1. rhombohedral gallium(III) sulfide [#166], at 4.5 GPa: r2SCAN+D3(BJ) volume 17.3 Å3/atom [observed: Ga2S3 (Cc) at ambient pressure: volume 21.34 Å³/atom (294 K, diffraction)]
2. triclinic C3H5NS2 [#2], at 4.5 GPa: MACE-MPA-0+D3(BJ) (machine-learned potential) volume 9.5 Å3/atom [observed: C3H5NS2 (P-1) at ambient pressure: volume 11.34 Å³/atom (120 K, diffraction)]
3. tetragonal Cl1 Cs2 F5 Na1 Sb1 [#107], on the lattice of Cs2NaFeClF5: DFT-r2SCAN calculated VBM–CBM gap 4.13 eV
4. tetragonal Al5 Ir3 Pt2 [#123]: DFT-r2SCAN formation energy per atom -1.03 eV/atom
5. tetragonal Cd1 Pb3 S2 Se1 Te1 [#107]: PET-MAD-S 1.6 (machine-learned potential) volume 28.9 Å3/atom
6. orthorhombic Ag1 Al3 In1 Ru2 [#38], +1.2% biaxial strain in the (001) plane: PET-OMat-S (machine-learned potential) energy relative to the unstrained structure 2.366 meV per atom, avg. in-plane stress (+ = tension) 1.976 GPa
7. tetragonal Cs1 H1 I2 [#140], -1.5% uniaxial strain along [100]: DFT-HSE06 c-axis length 9.975 Å, crystallographic density D_x 3.665 g/cm³, ⟨d_NN⟩ 2.431 Å, shortest I–neighbor distance in the first coordination shell 1.908 Å, longest I bond length in the first coordination shell 1.908 Å, strain averaged over the two transverse directions 0.538 %
8. tetragonal Co1 Pt3 Si4 Y2 [#115]: DFT-PBEsol formation energy per atom -1.08 eV/atom
9. monoclinic Au4 Mo1 [#12], -1% biaxial strain in the (010) plane: rMS-RPBEl calculated VBM–CBM gap 0.00 eV
10. YScTl2S4 [P2/m]: PET-OMAD-S (machine-learned potential) volume 23.6 Å3/atom
11. tetragonal Al2 Cr1 Fe5 [#139]: DFT (LDA) elastic tensor component C13 204.1 GPa, elastic tensor component C33 335.4 GPa, elastic tensor component C44 173.4 GPa, maximum spin magnetic moment on a single atom 2.043 μB, magnetocrystalline anisotropy energy (positive for an easy axis) -0.009 meV per atom, MAE density (easy axis if positive) -0.131 MJ/m³
12. rock-salt LuBi [Fm-3m]: DFT-r2SCAN DOS within ~0.4 eV of E_F 0.124 states/eV per atom
13. orthorhombic S3 Sb1 Sc4 [#25]: r2SCAN+D3(BJ)-ATM calculated VBM–CBM gap 0.00 eV
14. Fe2Co3Ge [C2/m]: DFT-PBEsol formation energy per atom -0.08 eV/atom
15. orthorhombic O8 V1 W3 [#71], -1.2% uniaxial strain along [001]: DFT-r2SCAN DOS within ~0.4 eV of E_F 0.317 states/eV per atom, spin polarization near the Fermi level -20.74 %, maximum spin magnetic moment on a single atom 1.793 μB, energy relative to the unstrained structure 2.796 meV per atom, σ_uniaxial (tensile > 0) -6.558 GPa
16. orthorhombic Hg1 Se1 Sn1 Te1 [#38], on the lattice of PbSnSeTe: r2SCAN+rVV10 DOS within ~0.2 eV of E_F 0.477 states/eV per atom, avg. Fermi velocity v_F 5.236 10⁵ m/s
17. rhombohedral H5 Rb4 Tl1 [#166]: DFT-r2SCAN volume 25.2 Å3/atom
18. WV3O8 [Immm]: PET-OMat-S (machine-learned potential) (remark: without LO-TO splitting) highest-frequency Γ mode without LO–TO splitting 811 cm-1
19. cubic Ti2 U1 [#227]: DFT-PBEsol DOS within ~0.2 eV of E_F 2.136 states/eV per atom, Voigt–Reuss–Hill shear modulus 35.28 GPa, Young's modulus E in the Hill approximation 95.70 GPa, Poisson's ratio (Hill) 0.356, longitudinal sound velocity v_l (polycrystalline) 3.897 km s⁻¹, polycrystalline transverse sound velocity 1.842 km s⁻¹
20. monoclinic Ga1 Sb1 Se1 [#8], at 2 GPa: rev-vdW-DF2 electron effective mass 0.55 mₑ
21. Ag2HgGeS4 [Pmn21], on the lattice of Ag2HgGeSe4: DFT-r2SCAN median optical transition energy 4.212 eV
22. trigonal Br6 Mg1 Mn1 [#149]: AM05 maximum spin magnetic moment on a single atom 2.919 μB
23. monoclinic tantala [#12], +1.5% shear strain between [001] and [010]: DFT-r2SCAN (remark: doubtful: it relaxed to a cell whose proportions differ from the given one's by over 8%) median optical transition energy 7.914 eV, energy relative to the unstrained structure 0.271 meV per atom, shear component of the stress tensor 0.326 GPa
24. tetragonal Co2 Ti2 Y1 [#139]: MACE-MPA-0 (machine-learned potential) (remark: without LO-TO splitting) highest-frequency Γ mode without LO–TO splitting 262 cm-1
25. trigonal ordered Ga0.625Al0.375Te0.375Se0.625 [#156], at 2 GPa: DFT (LDA) volume 24.3 Å3/atom
26. SrBa2YTe4 [P2/m]: MACE-MPA-0 (machine-learned potential) Voigt–Reuss–Hill shear modulus 21.65 GPa, Young's modulus E in the Hill approximation 54.12 GPa, Poisson's ratio (Hill) 0.250, longitudinal sound velocity v_l (polycrystalline) 3.515 km s⁻¹, polycrystalline transverse sound velocity 2.030 km s⁻¹, Debye temperature Θ_D from the average sound velocity 199.6 K
27. GeBi2Se4 [I-4m2]: r2SCAN+rVV10 volume 27.3 Å3/atom
28. CdZnTe2 [R3m]: DFT-r2SCAN volume 31.6 Å3/atom
29. C2H4P4 [Cc], at 3 GPa: HSEsol calculated lowest direct bandgap 2.009 eV, hole eff. mass (directional harmonic avg.) 1.131 mₑ
30. Mg2Zn4Se5Te [Cm]: DFT (LDA) calculated lowest direct bandgap 0.832 eV
31. monoclinic ordered Pb3Mg2Se2Te0.5S2.5 [#6]: DFT-r2SCAN average of the 6 shortest interatomic distances from the Mg site 2.821 Å
32. Cd2V3O8 [C2/m]: DFT-r2SCAN formation energy per atom -2.26 eV/atom